Simulation summary

With SCAN+rVV10, we obtain for MoTa2Se3Te3 [P3m1, #156] (in the unit cell of MoPt2Se3Te3) a calculated E_g of 0.00 eV.
With HSE12, we obtain for NbPdSi [Pnma, #62] ((001) in-plane biaxial strain of -1%) a calculated E_g of 0.00 eV.
When unstrained CdSnO3 (ilmenite, R-3) is measured, the band gap is 3.07 eV. With HSE06, we obtain for ilmenite CdSnO3 [R-3] (+2.4% uniaxial strain along [1-100]) a calculated E_g of 2.73 eV.
Calculations on HfZr2VN4 [C2, #5] with r2SCAN yield a calculated E_g of 0.00 eV.
Calculations on C8H8OS2 [P-1, #2] with GW (G0W0 from r2SCAN) (remark: doubtful: the cell may not be fully relaxed) yield a calculated E_g of 3.96 eV.
Calculations on In2Ga5P5Sb2 [R3m, #160] (under 1.5 GPa) with r2SCAN (remark: doubtful: the gap is so narrow that the bands may be crossed or inverted) yield a calculated E_g of 0.03 eV.
With LDA, we obtain for Ti3C [Pnma, #62] a calculated E_g of 0.00 eV.
Measurements on InSe (P63/mmc) at ambient pressure find a band gap of 1.34 eV (single crystal, 17 K, optical absorption edge). With evGW0@PBEsol, we obtain for β-InSe [P63/mmc] (at 1 GPa) a calculated E_g of 1.21 eV.
Calculations on Hf3PO [Cmcm] (on the lattice of Hf3PN) with HISS yield a calculated E_g of 0.00 eV.
With HSEsol, we obtain for HfZrSiO6 [P3m1, #156] a calculated E_g of 3.80 eV.
Calculations on ScGaB2O6 [R-3, #148] with AM05 yield a calculated E_g of 4.36 eV.
With optB88-vdW, we obtain for MnFe4Pt3Pd4 [Pmmm, #47] (remark: not the ground state) a calculated E_g of 0.00 eV.
Calculations on Pb2GeHgTe4 [Cmmm, #65] with HSE06 yield a calculated E_g of 0.00 eV.
With r2SCAN+D3(BJ)-ATM, we obtain for C9H9ClN2O2 [P-1, #2] ((001) in-plane biaxial strain of +2.4%) a calculated E_g of 2.64 eV.
With r2SCAN+rVV10, we obtain for VNb3C2N2 [P3m1] a calculated E_g of 0.00 eV.
Calculations on Fe3MnNi12 [P4/mmm] with PBEsol yield a calculated E_g of 0.00 eV.
Calculations on NbAu5 [Cmmm, #65] ((001) in-plane biaxial strain of +1%) with r2SCAN+SOC yield a calculated E_g of 0.00 eV.
With HSE06, we obtain for Mg2IrRhZn4 [Amm2, #38] a calculated E_g of 0.00 eV.
Calculations on CaSrO4 [C2/m] (at 12 GPa) with LDA yield a calculated E_g of 2.39 eV.
With GW (G0W0 from r2SCAN), we obtain for Mg3HgZnS5 [R3m, #160] (in the unit cell of Cd3HgZnS5) a calculated E_g of 2.21 eV.
Calculations on Y2Ni3MnGe4 [P-4m2] with PBEsol yield a calculated E_g of 0.00 eV.
Calculations on C4H8N10O8 [P-1, #2] with HSE06+D3(BJ) (remark: doubtful: the cell isn't fully relaxed) yield a calculated E_g of 3.87 eV.
When Kr (solid, Fm-3m) at ambient pressure is measured, the band gap is 11.61 eV. With DD-RSH-CAM, we obtain for Kr [P63/mmc] (at 0.5 GPa) a calculated E_g of 12.24 eV.
With PBEsol+DMFT, we obtain for TaNb2Cr2N5 [Imm2, #44] (under 15 GPa) a calculated E_g of 0.00 eV.
With r2SCANh, we obtain for MgCd2Hg2Te5 [I-4m2, #119] (uniaxial [001] strain of -1%) a calculated E_g of 1.06 eV.
As measured, Ga2AlN3 (alloy, P63mc) has a band gap of 4.09 eV (film, photoluminescence peak). With HSE06, we obtain for Ga2AlN3 [C222, #21] a calculated E_g of 3.80 eV.
With GW (G0W0 from r2SCAN), we obtain for In2Al2BP5 [Cm, #8] ((010) in-plane biaxial strain of -1.2%) a calculated E_g of 1.46 eV.
With HSE06+D3(BJ), we obtain for Te2O3F2 [P-1, #2] a calculated E_g of 4.65 eV.
With TASK, we obtain for In6GaAs7 [R3, #146] a calculated E_g of 0.65 eV.
Calculations on Co3Ni4 [I4/mmm, #139] with PBEsol yield a calculated E_g of 0.00 eV.
With HSE06, we obtain for Ag2Te2Se [C2/m] (-4.5% biaxial strain in the (001) plane) a calculated E_g of 0.00 eV.
Calculations on Fe6CSi2 [P-62m, #189] (treated as non-magnetic) with HSE06 yield a calculated E_g of 0.00 eV.